r2SCAN meta-GGA run on triclinic Li2O7V3 (P1) finished: total magnetic moment per atom = 0.00 μ_B/atom
r2SCAN meta-GGA run on B-gadolinium(III) oxide finished: K_0 = 146 GPa; vs lab value: bulk modulus = 147 GPa (powder, pressure-volume equation of state)
r2SCAN meta-GGA run on orthorhombic SiVW (Pnma) finished: mean atomic volume = 13.7 Å^3/atom
r2SCAN meta-GGA run on Sr2CrTaO6 (Fm-3m) finished: theoretical density = 6.83 g/cm³, cohesive energy = 6.36 eV/atom
r2SCAN meta-GGA run on tetragonal CoH5K2 (I4mm) finished: theoretical smallest direct band-gap energy E_g,dir = 1.32 eV
r2SCAN+U run on triclinic Cr3O10V2 (P1) finished: maximum local magnetic moment = 2.24 μB, saturation magnetisation μ_0M_s = 0.63 T, energy advantage of parallel spin alignment over the best alternative arrangement = 2.8 meV per magnetic atom
r2SCAN meta-GGA run on trigonal Cl6Hg3Ni2Te2 (P-3m1) finished: mean atomic volume = 27.6 Å^3/atom
r2SCAN+U run on monoclinic Fe15O32Si8 (C2/m) finished: theoretical band gap = 0.53 eV
HSE06 hybrid DFT run on LiTiO2 (I41/amd) finished: theoretical band gap = 0.85 eV
r2SCAN meta-GGA run on LiAgMnTe2 (Fdd2) finished: theoretical density = 5.20 g/cm³, energy relative to competing phases = 39 meV per atom, cohesive energy = 3.03 eV/atom
r2SCAN+rVV10 run on anti-PbCl2-type dirubidium telluride finished: negative of the reaction energy for O2 uptake = 4.22 eV per molecule, first-step gravimetric O2 capacity = 16.1 %
r2SCAN+D3 run on trigonal Bi2Eu2S3Te2 (P-3m1) finished: theoretical density = 6.82 g/cm³, energy relative to competing phases = 21 meV per atom, electronic DOS g(E_F) = 0.06 per eV per atom
r2SCAN meta-GGA run on tetragonal strontium fluoride iodide (SrIF) (P4/nmm) finished: theoretical density = 4.66 g/cm³, energy relative to competing phases = -47 meV per atom, cohesive energy = 4.45 eV/atom
r2SCAN meta-GGA run on monoclinic CuRhSe4 (P2_1/c) finished: heat of formation = -0.34 eV/atom
DFT (PBE) run on TbSbTe (P4/nmm) finished: heat of formation = -1.12 eV/atom
r2SCAN meta-GGA run on tetragonal Al2Pt2Th (P4/nmm) finished: mean atomic volume = 19.0 Å^3/atom
r2SCAN meta-GGA run on RuB (P-6m2) finished: elastic shear modulus = 193 GPa, E = 484 GPa
r2SCAN+rVV10 run on cubic AgLiS (F-43m) finished: mean atomic volume = 17.6 Å^3/atom
HSE06 hybrid DFT run on orthorhombic AgCs2F5 (F222) finished: theoretical band gap = 2.15 eV
r2SCAN meta-GGA run on tetragonal Co4Ga2MnMo (P4/mmm) finished: mean atomic volume = 12.3 Å^3/atom
r2SCANh run on β-manganese(IV) oxide (P4_2/mnm) finished: r²SCANh bandgap E_g = 1.50 eV; vs lab value: band gap = 0.25 eV (pyrolusite)
r2SCAN+U run on orthorhombic cobaltic fluoride (CoF3) (Pnma) finished: mean atomic volume = 12.3 Å^3/atom; vs lab value: CoF3 (R-3c): volume = 12.09 Å³/atom (diffraction)
r2SCAN meta-GGA run on tetragonal F6LiNi2 (P4_2/mnm) finished: maximum local magnetic moment = 1.35 μB, saturation magnetisation μ_0M_s = 0.00 T, abs((N_↑ − N_↓)/(N_↑ + N_↓)) at E_F = 0.0 %, energy advantage of parallel spin alignment over the best alternative arrangement = -4 meV per magnetic atom
r2SCAN meta-GGA run on tetragonal Ca4HgLa2Sr (P4/mmm) finished: total magnetic moment per atom = 0.32 μ_B/atom
r2SCAN meta-GGA run on tetragonal Fe2N2Rb (I4/mmm) finished: theoretical density = 5.17 g/cm³, cohesive energy = 4.07 eV/atom, electronic DOS g(E_F) = 0.547 per eV per atom
r2SCAN meta-GGA run on triclinic CdO7SSe (P-1) finished: theoretical band gap = 3.79 eV
r2SCAN meta-GGA run on Mn5Fe2Se8 (P-42m) finished: mean atomic volume = 24.9 Å^3/atom
DFT (PBE) run on hexagonal C2NbW (P-6m2) finished: elastic shear modulus = 184 GPa, E = 463 GPa
r2SCAN+U run on K8Ni2Mo3O16 (C2) (remark: the magnetic order is undecided) finished: maximum local magnetic moment = 0.80 μB, saturation magnetisation μ_0M_s = 0.04 T, energy advantage of parallel spin alignment over the best alternative arrangement = 0.0 meV per magnetic atom
r2SCAN+rVV10 run on monoclinic Br6CuRb2 (C2/c) finished: maximum local magnetic moment = 0.49 μB, saturation magnetisation μ_0M_s = 0.00 T, energy advantage of parallel spin alignment over the best alternative arrangement = -1 meV per magnetic atom
r2SCAN+rVV10 run on Cs2Hg3S4 (C2/c), no spin finished: heat of formation = -0.70 eV/atom
r2SCAN+U run on monoclinic CoO6PoSr2 (P2_1/c) finished: total magnetic moment per atom = 0.00 μ_B/atom